| Compound | Space group | Case | Theory | Remark | Result | measured |
|---|---|---|---|---|---|---|
| rocksalt NaF | - | - | PBE+D3(BJ) | without LO-TO splitting | highest optical phonon frequency at Γ 253 cm⁻¹ | highest zone-centre phonon 250.5 cm⁻¹ |
| Al1 Ca2 O6 Ta1 | I4/m, tetragonal | - | PBE | - | calculated band-gap energy 4.19 eV | - |
| Ag4 In2 Sb1 Sn1 | Pmm2, orthorhombic | - | MACE-MPA-0 (machine-learned potential) | without LO-TO splitting | highest optical phonon frequency at Γ 134 cm⁻¹ | - |
| Mg2 N5 P3 Si4 Zn2 | P1, triclinic | -2% uniaxial strain along [100] | PBE | - | mean atomic volume 13.7 Å^3/atom | - |